Calculated properties

K2Mn4GeSe3 in Amm2
functional: r²SCAN+rVV10
largest local moment: 3.97 Bohr magnetons
magnetisation μ0M: 0.00 T
FM stabilisation energy against the most favourable competing order: -426.6 meV per magnetic atom

NaIn2GaF6 in Fm-3m
functional: PBE
V/N: 15.7 A^3/atom

LaWO3N in Cc
functional: r²SCAN+rVV10
V/N: 14.2 A^3/atom

Mn5Be7 in P-3m1, double counting: fixed, kelvin: 600
functional: PBEsol+DMFT at 600 K with a fixed double counting, paramagnetic
energy gap from paramagnetic DMFT: 0.0 eV
local magnetic moment at long times in dynamical mean-field theory: 1.8 Bohr magnetons
equal-time local moment from DMFT: 2.62 Bohr magnetons

GdPdSi in P-6m2
functional: r²SCAN
ρ: 8.14 g/cc
cohesive energy of the solid: 5.21 eV per atom
density of states at the Fermi level: 0.48 per eV per atom

NiSeO4 (nickel selenate) in Cmcm
functional: r²SCAN+U
calculated minimum direct energy gap: 3.64 eV

Ba4NI4F in I222
functional: evGW0 from r²SCAN
minimum direct band gap (evGW0): 3.26 eV

UMn2Ge2 in I4/mmm
functional: PBE
calculated band gap: 0.00 eV
experiment: band gap = 0 eV (a metal, no gap)